formula & symmetry & functional & remark & V/N [Å3/atom] & measured \\
\hline
VIr2Te6 & C2/m, #12 & SevenNet-0 (machine-learned potential) & - & 25 & - \\
Pt5PdAg2 & Fmmm & DFT (PBEsol) & doubtful: it relaxed to a cell whose proportions differ from the given one's by over 8% & 15 & - \\
RbAgF2 & R-3m & DFT (PBEsol) & - & 25 & - \\
zinc blende SiGe & - & DFT (PBEsol) & - & 21 & - \\
PtNi2CuAl2 & P4mm & DFT (PBEsol) & - & 12 & - \\
SnTaO3 & C2, #5 & MACE-MPA-0 (machine-learned potential) & - & 18 & SnTaO3 (Pm-3m): volume 11.68 Å³/atom (diffraction) \\
In4Al2P2SbAs3 & Pm, #6 & DFT (PBEsol) & - & 26 & - \\
CsVAsPS7 & P1, #1 & DFT (r2SCAN) & - & 27 & - \\
Ca2Pt2In & C2/c, #15 & hybrid DFT (HSE06) & - & 23 & - \\
Hg2Zn3Te5 & Cm, #8 & DFT (PBEsol) & - & 30 & - \\
Zr3S2Se3Te & Cm, #8 & r2SCAN+D3(BJ) & - & 26 & - \\
InAlSe2 & Pmn2_1, #31 & DFT (PBEsol) & - & 24 & - \\
In8TeSeS2 & Cm, #8 & DFT (PBEsol) & - & 26 & - \\
Hf4CN2 & P1 & DFT (r2SCAN) & - & 14 & - \\
GdLa2O3 & P-3m1, #164 & DFT (PBEsol) & - & 16 & - \\
YSbS3 & P2_1/m, #11 & DFT (PBEsol) & - & 22 & - \\
MgIr2 & P63/mmc & MACE-MPA-0 (machine-learned potential) & - & 16 & volume 16.17 Å³/atom (diffraction) \\
CsCuSe & Cmcm & hybrid DFT (HSE06) & - & 38 & - \\
CsMgBr3 & P63/mmc & MS-PBEl & - & 37 & - \\
Ru3Ta3Ni2 & P4mm, #99 & MACE-MPA-0 (machine-learned potential) & - & 14 & - \\
Sc4Mn4PbSi3 & I4mm, #107 & hybrid DFT (HSE06) & - & 19 & - \\
Mg2SbAsTe4Br2 & Cm, #8 & AM05 & - & 31 & - \\
Ir2CoZn & I-4m2 & DFT (PBEsol) & - & 13 & - \\
V3MoRu12 & Imm2, #44 & DFT (PBEsol) & - & 13 & - \\